Calculated properties

| formula | space group | expt. | method | cell volume per atom [Å^3/atom] |
|---|---|---|---|---|
| chalcopyrite zinc germanium arsenide | - | volume 22.40 Å³/atom (diffraction) | DFT (r2SCAN) | 22.6 |
| MgZn3Se2Te2 | Pmm2 | - | DFT (PBEsol) | 26.2 |